## BaZnS2 (Pnma), temperature: 600, bands: hse06, doping: 19
r²SCAN's bands fitted to HSE06's (with spin-orbit coupling) results
band gap E_g used in the calculation (HSE06 including spin–orbit interaction, overlap counted as negative): 2.78 eV

## Cd3BeS4 (Pmn21)
DFT (r2SCAN) results
formation energy per atom: -0.9 eV atom⁻¹

## Ta5B12 (R-3m), NM calculation
optB86b-vdW results
volumetric mass density: 10.72 g/cm3
total DOS at the Fermi energy: 0.132 per eV per atom

## Na2Se2 (P63/mmc)
DFT (r2SCAN) results
lattice thermal conductivity along the most conductive direction at 300 K (BTE, r2SCAN): 1.38 W/(m·K)

## A15 Zr3Au (Pm-3n)
DFT (r2SCAN) results
average volume per atom: 21 Å^3/atom
experimental value: volume = 20.64 Å³/atom (diffraction)

## Zr3AlO (Cmcm)
phonons alone in r²SCAN, at 300 K results
r2SCAN electron mean free path at 300 K, including any spin-orbit correction: 4.5 nm
r2SCAN electron-phonon resistivity at 300 K, SOC-corrected where applicable: 38.37 μΩ·cm

## (3-1-21)-oriented Chevrel-phase Mo3S4 surface
DFT (r2SCAN) results
specific surface energy: 0.6 J/m^2

## Er2CuCd (P4/mmm)
DFT (r2SCAN) results
remark: 4f moments left out
magnetization M: 0.0 μ_B/atom

## chalcopyrite CdSiAs2
AMSET without the carriers' screening of phonons (r²SCAN's bands fitted to HSE06's, with spin-orbit coupling) results
AMSET hole drift mobility at T = 600 K: 89 cm² V⁻¹ s⁻¹
(S²σ)_max for hole doping (AMSET, T = 600 K): 26.0 μW/(cm K²)
p-type Seebeck coefficient S (10¹⁹ cm⁻³, 600 K, AMSET): 324 uV/K
maximum p-type thermoelectric figure of merit at 600 K (assumed κ_L): 0.68
AMSET-calculated p-type mobility at 600 K along the axis with the second-highest mobility: 75 cm² V⁻¹ s⁻¹
polar optical phonon scattering rate of holes in the pure crystal at 600 K: 44.2 per ps

## (210)-oriented Sc3AlN surface (Pm-3m)
DFT (r2SCAN) results
workfunction: 3.3 eV

## Mg2HgSe3 (Cmc21)
HSEsol results
formation energy per atom: -1.0 eV atom⁻¹

## Zn3MnSe4 (P-43m)
DFT (r2SCAN) results
remark: without scattering by spins
κ_ph,a (300 K, r2SCAN BTE): 12.67 W/(m·K)
κ_L along b at 300 K (r2SCAN, phonon BTE): 12.67 W/(m·K)
lattice thermal conductivity along the c axis at 300 K (BTE, r2SCAN): 12.67 W/(m·K)
direction-averaged phonon thermal conductivity of the isotopically pure crystal at 300 K from the Boltzmann transport equation with r2SCAN: 13.11 W/(m·K)
lattice thermal conductivity along the most conductive direction at 300 K (BTE, r2SCAN): 12.67 W/(m·K)

## (100)-oriented Y3Mg5 surface (Cmmm)
DFT (r2SCAN) results
specific surface energy: 1.0 J/m^2

## ordered CdTe0.25S0.75 (P-43m)
hybrid DFT (HSE06) results
calculated bandgap energy: 1.6 eV

## K2GeSe3 (P-1)
r²SCAN+rVV10 results
average volume per atom: 31 Å^3/atom

## AgGaTeSe (I212121)
hybrid DFT (HSE06) results
calculated bandgap energy: 1.3 eV

## Zr4SiC3 (P63/mmc)
phonons alone in PBEsol, at 300 K results
electron mean free path λ (300 K): 8.3 nm

## (105)-oriented ThCr2Si2-type SmCo2P2 surface
DFT (r2SCAN) results
specific surface energy: 1.4 J/m^2

## ZnFe2O4 (Imma), temperature: 300, grain: 50, mass of: Zn, mass: 24.0
Boltzmann equation in r²SCAN+U, with Zn's mass set to 24 results
remark: without scattering by spins
lattice thermal conductivity along the b axis at 300 K (BTE, r2SCAN+U) with the atomic mass of one element modified: 16.48 W/(m·K)
c-axis lattice thermal conductivity at 300 K from the Boltzmann transport equation in r2SCAN+U with the atomic mass of one element modified: 15.86 W/(m·K)
r2SCAN+U mean phonon thermal conductivity κ_ph from the Boltzmann transport equation for 50 nm grains at 300 K with the mass of one atomic species altered: 6.78 W/(m·K)

## ordered AgIn0.5Al0.5Te2 (I-4)
r²SCAN+rVV10 results
formation energy per atom: -0.4 eV atom⁻¹

## UIrSi (Pnma)
DFT (r2SCAN) results
magnetization M: 0.0 μ_B/atom

## oP10-CrB4
DFT (r2SCAN) results
volumetric mass density: 4.34 g/cm3
decomposition energy ΔE_d (compound minus competing phases): -61 meV atom⁻¹
cohesive energy of the solid: 5.92 eV atom⁻¹
total DOS at the Fermi energy: 0.07 per eV per atom
experimental value: density = 4.25 g/cm³ (theoretical density)

## BaP4Te2 (Pnma)
strained cells' stresses (r²SCAN+rVV10) results
longitudinal elastic stiffness given to AMSET: 64 GPa

## NiSi2 (Fm-3m)
DFT (r2SCAN) results
magnetization M: 0.0 μ_B/atom